DFT results

Formula, Space group, Case, Method, Calculated band gap [eV], measured
KBiHf2O6, Amm2, at 8 GPa, PBE0@PBE, 6.07, -
MoSSe, "P-3m1, #164", "ε = +4.5% along [0001], all other strain components zero", PBE+D3(BJ), 0.82, "MoSSe (Janus 1H monolayer, P3m1): optical gap = 1.75 eV (monolayer, 77 K, photoluminescence)"
ordered GaTe0.25Se0.75, "P2/m, #10", biaxially strained by +3% in the (001) plane, LDA, 0.00, -
wurtzite gallium nitride, "P6_3mc, #186", biaxially strained by +1.5% in the (11-20) plane, HSE06@PBE, 2.91, "unstrained GaN (wurtzite, P63mc): band gap = 3.4 eV (optical)"
ordered MoS1.5Se0.5, "P3m1, #156", "ε_[1-100] = +3%, uniaxial", HSEsol, 1.07, "MoS1.5Se0.5 (alloy, P63/mmc): optical gap = 1.79 eV (1 layer, photoluminescence)"
Ti2CN, P4/mmm, +1% uniaxial strain along [100], PBEsol, 0.00, -
cubic LaAlO3, Pm-3m, "+2% biaxial strain in the (001) plane, other dimensions held", HSE06@PBE, 4.84, unstrained LaAlO3 (amorphous): band gap = 5.6 eV
Al2PAs, R3m, +1.2% biaxial strain in the (0001) plane, HSE06@PBE, 2.12, -
Li3LaPAs, "P3m1, #156", -, r2SCAN, 0.85, -
alpha-cristobalite SiO2, P41212, -, PBEsol+D3(BJ), 5.67, "SiO2 (amorphous, fused silica): band gap = 9.0 eV (298 K)"
KLiPdBr4, "Pmmm, #47", -, LDA, 0.50, -
AlV2O4, Fd-3m, started as Fd-3m, HSE06, 0.00, -